Calculated properties

Crystal, Symmetry, Case, Functional, Remark, Result, expt.
SnPd₂AgMg₂, "C2/m, no. 12", -, BEEF-vdW, -, density of states within about 0.4 eV of the Fermi level 0.300 states/eV per atom, -
Pd₂PtHf, "P4/mmm, no. 123", -, HSEsol+SOC, -, lowest optical phonon at the zone centre (negative if imaginary) 108.7 cm⁻¹, -
Ti6Mn4FeRu, I4/mmm, -, optB88-vdW, doubtful: it includes the strain energy of another functional's geometry, energy of formation -0.41 eV/atom, -
GaInBAs₃, "Cm, no. 8", -, r²SCAN, doubtful, mean lattice thermal conductivity at 300 K 20.82 W/(m K); mean lattice thermal conductivity at 300 K with a single isotope of each element 21.12 W/(m K), -
MgLiKS₂, "I4̄m2, no. 119", -, PBEsol, -, mean electron mass 0.29 m_e, -
RuLuRbH₆, "F4̄3m, no. 216", -, PBEsol, without LO-TO splitting, top optical phonon 1772 cm-1, -
SnIn₂Au₂Sb, "R3m, no. 160", -, AM05, -, density of states within about 0.2 eV of the Fermi level 0.344 states/eV per atom, -
WZnBa₂O₆, "Fm3̄m, no. 225", (110) in-plane biaxial strain of +3.6%, PBEsol, doubtful: two programs disagree under PBEsol, lowest optical phonon at the zone centre (negative if imaginary) 47.16 cm⁻¹, -
Lu2NS, P63/mmc, -, HSE06, -, density of states within about 0.2 eV of the Fermi level 0.282 states/eV per atom, -
Cu₃Pt₂, "R3̄m, no. 166", (0001) in-plane biaxial strain of +1.2%, r²SCAN, without LO-TO splitting, top optical phonon 250 cm-1, -
YZr2Al, P4/mmm, -, vdW-DF-cx, doubtful, mean Fermi velocity 2.289 10⁵ m/s, -
GaMnGe, "P4/nmm, no. 129", under +0.75% shear between [110] and [001], GAM, -, net moment 1.05 μB/atom, "unstrained GaMnGe (P4/nmm): saturation moment per atom = 0.5533 μB (4.2 K, saturation magnetization)"
In₂SeBr₂Cl₂, "Fmmm, no. 69", -, PBEsol, -, energy of formation -0.54 eV/atom, -
CrB-type NiHf, -, -, r2SCAN+rVV10, -, density of states within about 0.2 eV of the Fermi level 0.575 states/eV per atom; mean Fermi velocity 3.586 10⁵ m/s, -
NiTi₃Co₄, "Im3̄m, no. 229", -, EAM (force field), -, shear modulus (Hill average) 30.16 GPa; Young's modulus (Hill average) 84.23 GPa; elastic constant C11 136.7 GPa; elastic constant C12 134.6 GPa; elastic constant C44 95.47 GPa; Poisson's ratio (Hill average) 0.396, -
YSeO₃F, "P2₁/m, no. 11", -, SCAN0, -, computed band gap 6.41 eV, -